First-principles data

| Compound | Symmetry | Case | measured | Method | Remark | Result |
|---|---|---|---|---|---|---|
| Li4Ca2MgSi2N6 | C2/m | - | - | DFT-HSE06 | - | calculated electronic band gap 4.59 eV |
| Ba2SSe3Si | P21/m | - | - | DFT-HSE06 | - | calculated electronic band gap 3.35 eV |
| pyrophanite (MnO3Ti) | - | - | - | DFT-HSE06 | - | magnetization M 0.00 μ_B/atom |
| CaCu5-type Ni5Th (21-31) | - | - | - | DFT-r2SCAN | - | γ_surf 2.16 J/m^2 |
| Al2GeMgN4 | I-42m | - | - | DD-r2SCANH with spin-orbit coupling | - | bandgap difference (lowest direct − fundamental, DD-r2SCANH) 0.00 eV |
| ScAsTe | Pnma | (101) surface | - | r2SCAN+rVV10 | - | γ_surf 0.72 J/m^2 |
| tin oxide (Sn2O3) | R-3 | - | - | G0W0 with the Bethe-Salpeter equation (from r2SCAN) | - | calculated Eg^opt (G0W0+BSE) 4.08 eV; G0W0-BSE energy of the first direct exciton 4.08 eV; calculated binding energy of the exciton associated with the optical gap 0.35 eV |
| CrGeSbO6 | P42nm | (110) surface | - | r2SCAN+U | - | ionization potential (IP) 6.80 eV |
| LiN3Si2 | Cmc21 | - | - | diffusion Monte Carlo on cohesion (with LDA's fixed nodes) | - | DMC atomization energy per atom 5.60 eV per atom |
| antifluorite Li2O | - | - | band gap 8.0 eV (single crystal) | DD-r2SCANH | - | calculated electronic band gap 8.83 eV |
| TaRe intermetallic | Pm-3m | (210) face | - | DFT-r2SCAN | - | γ_surf 3.81 J/m^2 |
| 2H-BaNiO3 | P63/mmc | - | - | DFT-r2SCAN | - | formation energy -1.96 eV per atom |
| Ti2NiSi2 | C2/m | - | - | r2SCAN+DMFT at 600 K with a fixed double counting, paramagnetic | - | paramagnetic DMFT band gap 0.0 eV; ratio of the DMFT effective mass to the band mass 1.17; highest DMFT-calculated instantaneous local moment along the quantization axis 1.62 μ_B; largest persistent on-site moment along one axis in the paramagnetic DMFT solution 0.13 μ_B |
| Nb2Cr2C3 | C2/m | - | - | PBEsol+DMFT at 600 K with a fixed double counting | - | minimum of the magnetic-ion character at the VBM and at the CBM (DMFT, 0 if gapless or if the gap is set by a wide band) 0.00 %; average long-lived magnetic moment of the Cr atoms from DMFT 0.34 μ_B |
| BrSbTe | Pnma | - | - | DFT-HSE06 | - | calculated min. direct gap 1.60 eV; calculated band gap with SOC 1.21 eV |
| erbium rhodium telluride (Er4RhTe3) | P2/c | - | - | r2SCAN+rVV10 | 4f moments left out | magnetization M 0.00 μ_B/atom |
| ClHoO3Ti (001) | C2/m | - | - | r2SCAN+rVV10 | - | γ_surf 0.54 J/m^2 |
| Pt2Bi3 | P63/mmc | - | - | DFT-r2SCAN | - | ρ_calc 13.52 g/cm^3; energy relative to competing phases 74 meV per atom; cohesive energy per atom 3.85 eV per atom; N(EF) 0.45 per eV per atom |
| MgS4Sc2 thiospinel | - | - | band gap 3.0 eV (powder, 300 K, optical) | DFT-HSE06 | - | calculated min. direct gap 2.61 eV |
| strontium scandium ruthenium oxide (Sr2ScRuO6) | P-1 | - | - | the RPA on formation and cohesion (on r2SCAN's orbitals) | - | atomisation energy per atom within the random phase approximation (RPA) 5.54 eV per atom; RPA-calculated E_form -2.706 eV per atom |
| Dion–Jacobson phase CsNb3O10Sr2 | - | - | volume 14.71 Å³/atom (diffraction) | DFT-HSE06 | - | cell volume per atom 14.9 Å³/atom |
| NaCa6La intermetallic | Fm-3m | spin-paired calculation | - | DFT-r2SCAN | - | ρ_calc 1.99 g/cm^3; cohesive energy per atom 2.10 eV per atom; N(EF) 1.872 per eV per atom |
| Na2Li intermetallic | P4/nmm | - | - | DFT-r2SCAN | - | ρ_calc 0.91 g/cm^3; energy relative to competing phases 17 meV per atom; cohesive energy per atom 1.23 eV per atom; N(EF) 0.43 per eV per atom |
| TiCoPt | Cmcm | (010) surface | - | DFT-r2SCAN | - | γ_surf 2.13 J/m^2 |
| Li3RhAl4 intermetallic | I4/mmm | - | - | DFT-r2SCAN | - | ρ0λ 14.9 10⁻¹⁶ Ω m²; ρ × λ (best axis) 13.0 10⁻¹⁶ Ω m²; resistivity–mean free path product along the least favorable axis 20.7 10⁻¹⁶ Ω m²; spin polarization P of the electric current (P < 0 for minority spin) 0.00 % |
| thorium aluminum silicide (Th2AlSi2) | Immm | - | - | DFT-r2SCAN | - | modulus of rigidity 59 GPa; Young's modulus of elasticity 148 GPa |
| cesium silver selenide (CsAg3Se2) | C2/m | (111) face | - | DFT-r2SCAN | perhaps lowered by a distortion | γ_surf 0.26 J/m^2 |
| BaS4SiSr | P21/m | - | - | r2SCAN+rVV10 | - | modulus of rigidity 18 GPa; Young's modulus of elasticity 48 GPa |
| Na3Cu2FeO6 | C2/m | - | - | r2SCAN+U | - | modulus of rigidity 80 GPa; Young's modulus of elasticity 198 GPa |
| tetragonal Na3PS4 | P-421c | - | Na3PS4 (cubic, I-43m): density 2.2 g/cm³ (approximate value) | r2SCAN+rVV10 | - | ρ_calc 2.29 g/cm^3; energy relative to competing phases -50 meV per atom; cohesive energy per atom 3.47 eV per atom |
| Fe2Co | I4/mmm | (116) surface | - | DFT-r2SCAN | - | vacuum work function 4.13 eV |
| Zr4Al3C6 | P63/mmc | (0001) surface | - | DFT-r2SCAN | - | γ_surf 1.82 J/m^2 |